First-principles data

formula, symmetry, case, theory, remark, result, expt.
orthorhombic Cd₃SSe₂(1 0 0), "Imm2, No. 44", 8.6 Å film, PBEsol, -, "calculated direct gap E_g,dir 1.473 eV", -
monoclinic ordered Zn₀.₈₇₅Cd₀.₁₂₅S₀.₂₅Se₀.₂₅Te₀.₅, "Pm, No. 6", -, Stillinger-Weber (force field), -, v_t (polycrystal) 2.458 km s⁻¹; elastic Debye temperature θ_D 278.7 K, -
ilmenite-type lithium metaniobate(10-11), -, 13.0 Å film, PBE, -, valence band maximum below the vacuum level 7.40 eV, -
ferroelectric LiTaO3, R3c, -, rSCAN, -, calculated bandgap 4.14 eV, band gap = 4.7 eV
NaLiCl2, P4/mmm, -, HSE06, -, calculated bandgap 7.05 eV, -
monoclinic InBi₂SbS₂Te₄, "Pm, No. 6", -, HSE06@PBE, -, calculated bandgap 0.70 eV, -
tetragonal TiYGe, "P4/nmm, No. 129", -, r2SCAN, -, density of states within about 0.4 eV of the Fermi energy 0.911 states/eV per atom, -
Hg3SeTe2, P3m1, "neutral Te vacancy (site 1 of 2), 24-atom cell", PBEsol, -, calculated energy gap between occupied and unoccupied states 0.000 eV, -
Sn2GeSiO8, Cmmm, "neutral H interstitial, 24-atom cell, from the pure elements", PBE, -, energy of formation 0.89 eV, -
trigonal ordered In₀.₅Al₀.₅N, "P3m1, No. 156", -, revTPSS, -, calculated bandgap 0.46 eV, "In0.5Al0.5N (alloy, wurtzite, P63mc): optical gap = 2.56 eV (film, sputtered on sapphire, degenerate n-type 10^20-10^21 cm-3, Burstein-Moss shifted)"
monoclinic CoZnPt₂O₄, "P2/m, No. 10", "oxygen-site nitrogen (next to 1 Co, 1 Pt and 2 Zn), 1 in 16", WC, doubtful, density of states within about 0.4 eV of the Fermi energy 0.499 states/eV per atom, -
monoclinic yttrium sesquioxide(1 0 0), -, 18.2 Å film, HSE06, -, calculated bandgap 4.82 eV, "bulk Y2O3 (bixbyite, Ia-3): band gap = 5.5 eV"
pyrochlore Mn₂Y₂O₇, -, "neutral yttrium vacancy, 44-atom cell", r2SCAN+rVV10, -, total spin moment per cell 21 Bohr magnetons; maximum local spin moment 2.569 Bohr magnetons, -
trigonal ordered Sc₀.₅Ga₀.₅N(11-20), "P3m1, No. 156", 5.0 Å film, LDA, doubtful: it includes the strain energy of another functional's geometry, surface energy σ 1.73 J/m², -
NiPtSi₂, -, "film, in (110) orientation,, about 9 Å thick, with Ir for the outermost Ni", PBEsol, -, density of states within about 0.2 eV of the Fermi energy 0.335 states/eV per atom, -
orthorhombic Ni₂CoFe(1 1 0), "Pmmm, No. 47", 6.0 Å film, PBEsol, -, mean nearest-neighbour (NN) spacing 2.399 Å; vertical distance between the film's topmost and bottommost nuclei 4.104 Å; shortest interatomic distance 2.382 Å, -
rhombohedral CuCoSi₄, "R-3m, No. 166", "neutral native cobalt interstitial, 24-atom cell, from the pure elements", LDA, doubtful: it includes the strain energy of another functional's geometry, energy of formation -0.80 eV, -
tetragonal ordered Sn₀.₂Si₀.₈C, "I-4m2, No. 119", "neutral silicon-on-carbon antisite defect (site 3 of 3), 50-atom cell, from the pure elements", PET-OMat-S (machine-learned potential), -, energy of formation 2.77 eV, -
half-Heusler PtTiGe, "F-43m, No. 216", "germanium-site indium, 1 in 8", PBE, -, substitutional energy 1.19 eV, -
galena (PbS), Fm-3m, "Se substituting for S, 1 in 16", LDA, doubtful: it includes the strain energy of another functional's geometry, substitutional energy 0.25 eV, -
alpha-gallium sesquioxide, "R-3c, No. 167", "neutral oxygen vacancy, 40-atom cell", PBE, -, mean outward displacement of first-shell atoms from the defect site -0.083 Å; maximum displacement of a host atom from its unrelaxed position 0.298 Å, -
hexagonal manganese diboride, "P6/mmm, No. 191", "neutral boron vacancy, 24-atom cell", PBEsol, -, mean outward displacement of first-shell atoms from the defect site -0.054 Å; maximum displacement of a host atom from its unrelaxed position 0.054 Å, -
indium metal, -, "film, in (111) orientation,, about 10 Å thick", PBE, -, E_vac − E_F 3.78 eV, -
orthorhombic MoWO₅(0 1 0), "Amm2, No. 38", 9.3 Å film, PET-OMat-S (machine-learned potential), -, surface energy σ 0.75 J/m², -